Computed values

formula	symmetry	case	functional	volume per atom [Å^3/atom]	measured
trigonal O₈RbTmW₂	P3̄m1, #164	-	HSE06	20.2	-
tetragonal N₄Zr₅	I4/m, #87	no spin	r2SCAN	13.5	-
orthorhombic Bi₃Y₅	Pnma, #62	-	r2SCAN	29.7	volume = 28.87 Å³/atom (diffraction)
orthorhombic AgBiS	Pnma, #62	-	r2SCAN	28.4	-
orthorhombic Pd₉Si₂	Pnma, #62	-	r2SCAN	14.6	-
orthorhombic HgSi₃₁Y₁₆	Fmm2, #42	-	r2SCAN	19.3	-
monoclinic LiO₈W₂Y	P2/c, #13	-	r2SCAN	12.2	-
orthorhombic In₆LaNi₃	Pmmn, #59	-	r2SCAN	20.1	volume = 20.12 Å³/atom (diffraction)
cubic NSc₂	Fd3̄m, #227	-	r2SCAN	15.9	-
monoclinic Ba₃P₆Si₄	P2₁/m, #11	-	r2SCAN	24.3	volume = 23.99 Å³/atom (diffraction)
TaNb2Be2	P4/mbm	-	r2SCAN	14.2	-
orthorhombic CuIn	Pnma, #62	-	r2SCAN	17.4	-
orthorhombic AlHf₂Nb	Cmcm, #63	-	r2SCAN	19.3	-
tetragonal CsGe₄Pt₄	I4/m, #87	-	r2SCAN	20.6	-
hexagonal InNbS₂	P6̄m2, #187	-	r²SCAN+rVV10	20.4	-
tetragonal BeRu₄Si₃	I4/mmm, #139	-	r2SCAN	11.9	-
monoclinic BaBi₂O₄	C2/m, #12	-	r2SCAN	21.6	-
trigonal NbSSe	P3̄m1, #164	no spin	r²SCAN+rVV10	20.8	-
cubic NaO₆W₂	Fm3̄m, #225	-	r2SCAN	12.5	-
monoclinic CdCu₂S₃SeTi	Cm, #8	-	r2SCAN	20.8	-
monoclinic O₄₈Rh₈ScSr₇Te₈	C2, #5	-	r2SCAN	13.7	-
triclinic Ca₇O₃₈SnTa₁₂	P1, #1	no spin	r²SCANh	13.8	-
Cd4Se3S	Pmn21	-	HSE06+D3	26.9	-
Al8GeO14	Pmc21	-	r2SCAN	11.5	-
tetragonal Ga₆Ho	P4/nbm, #125	-	r2SCAN	18.9	-
Ga3AlP4	P-43m	-	r2SCAN	20.4	-
CuAu-type CuInTe₂	-	-	HSE06	30.6	CuInTe2 (I-42d): volume = 29.33 Å³/atom (diffraction)
tetragonal Ge₁₇O₄₈Sr₁₅	I4mm, #107	no spin	r²SCANh	10.9	-
orthorhombic Co₆Mn₅Si	Immm, #71	-	r2SCAN	11.3	-
cubic Ba₃Rh₄Zn₄	I4̄3m, #217	-	r2SCAN	22.3	-
Ca7Ni12TiO32	Cm	-	r²SCAN+U	10.9	-
tetragonal Hf₃N₄	I4/mmm, #139	-	r2SCAN	12.6	Hf3N4 (I-43d): volume = 10.75 Å³/atom (diffraction)